* Ta₃CN (P6₃mc, hexagonal): r²SCAN+rVV10 cell volume per atom 12.4 Å3/atom
* Lu₂SeF₄ (P4₂/mnm, tetragonal): r²SCANh ΔEf -3.81 eV atom⁻¹
* Rh3B (Pnma): r2SCAN meta-GGA ΔEf -0.20 eV atom⁻¹
* RhNbSi (Pnma, orthorhombic): DFT (PBEsol) cell volume per atom 14.4 Å3/atom [measured: volume = 14.48 Å³/atom (diffraction)]
* IrRe₃N (P6₃mc, hexagonal): r2SCAN meta-GGA mass per unit volume 20.13 g/cm³, decomposition energy (negative if stable) 105 meV/atom, cohesive energy 7.00 eV atom⁻¹, D(EF) 0.50 per eV per atom
* CrWO4 (C2/m): DFT (PBE) ΔEf -2.04 eV atom⁻¹
* KLaVO4 (P4/nmm): r²SCAN+rVV10 ΔEf -2.95 eV atom⁻¹
* Ti₃Mn₂LiO₈ (C2/m, monoclinic): r2SCAN meta-GGA magnetization M 0.00 Bohr magnetons per atom
* MoSiO₄ (C2/m, monoclinic): r2SCAN meta-GGA ΔEf -2.32 eV atom⁻¹
* AcCl3 (P63/m): G0W0 with the Bethe-Salpeter equation (from r²SCAN) calculated Eg^opt (G0W0+BSE) 7.02 eV, energy of the lowest-lying direct excitonic state at the G₀W₀+BSE level 7.04 eV, calculated binding energy of the exciton associated with the optical gap 0.71 eV
* AlMnSi (Fdd2, orthorhombic), nonmagnetic calculation: r2SCAN meta-GGA shear modulus 130 GPa, Young's modulus 318 GPa
* Mn₂CoTlO₆ (P-31m, trigonal): r2SCAN meta-GGA mass per unit volume 5.67 g/cm³, cohesive energy 4.73 eV atom⁻¹